DFT results

## ilmenite-type MgSiO3
r2SCAN+D3(BJ) results
total-energy difference E − E_Cmcm: -128.8 meV atom⁻¹

## rock salt HfN, under uniaxial strain of +1.6% in the [111] direction
r2SCAN results
V/N: 11.7 Å³ per atom
lab value: unstrained HfN (Fm-3m): volume 11.53 Å³/atom (diffraction)

## Ge2Bi2O5 (P-3m1, No. 164)
rVV10 results
wavenumber of the lowest-lying optical phonon at the Brillouin zone centre (negative if imaginary): -225.7 1/cm

## InB4NP4 (R3m, No. 160)
SG4 results
formation energy per atom: -0.30 eV per atom

## Zr2RhZn (Fm-3m, No. 225)
HSE06 results
remark: without LO-TO splitting
highest phonon wavenumber at q = 0 (without LO–TO splitting): 185 1/cm

## TaSi2 (Fddd, No. 70)
HISS results
wavenumber of the lowest-lying optical phonon at the Brillouin zone centre (negative if imaginary): 160.2 1/cm

## orthorhombic AgCNS (Pnnm), -3% biaxial strain in the (001) plane
MACE-MPA-0+D3(BJ) (machine-learned potential) results
strain energy: 2.926 meV atom⁻¹
average in-plane stress (σxx + σyy)/2 (tensile > 0): -0.733 GPa

## Sn2S3Se (C2/m, No. 12)
LDA results
calculated bandgap: 0.61 eV

## Sr3AsBr3 (Pm-3m, No. 221)
HSE06 results
calculated bandgap: 2.30 eV

## HfInZn (P4/nmm, No. 129)
r2SCAN results
density of states within about 0.2 eV of the Fermi energy: 0.499 states/eV per atom
Drude plasma energy ħω_p averaged over directions: 4.455 eV
basal-plane Drude plasma energy ħω_p: 4.764 eV
Drude plasma frequency for light polarized along c: 3.763 eV
product of resistivity and electron mean free path, averaged over directions: 15.68 10⁻¹⁶ Ω m²
product of resistivity and electron mean free path in the ab plane: 14.06 10⁻¹⁶ Ω m²

## MoNbS2Se2 (Amm2, No. 38)
LDA results
density of states within about 0.4 eV of the Fermi energy: 0.484 states/eV per atom

## Y4SbS3 (Cmmm, No. 65)
PBEsol results
compression modulus: 90 GPa

## HfTaNi6 (P-6m2, No. 187)
AM05 results
calculated bandgap: 0.00 eV

## Sc2TaNbO8 (C2, No. 5)
sX-LDA results
calculated bandgap: 4.79 eV

## MgSO4 (I-4, No. 82), under uniaxial strain of -0.5% in the [001] direction
r2SCAN results
remark: without LO-TO splitting
highest phonon wavenumber at q = 0 (without LO–TO splitting): 1126 1/cm
lab value: unstrained MgSO4 (Pnma): highest zone-centre phonon 1256 cm⁻¹ (powder, Raman spectroscopy)

## β1-Cu3Al (Fm-3m), +2% uniaxial strain along [001]
r2SCAN results
remark: without LO-TO splitting
highest phonon wavenumber at q = 0 (without LO–TO splitting): 301 1/cm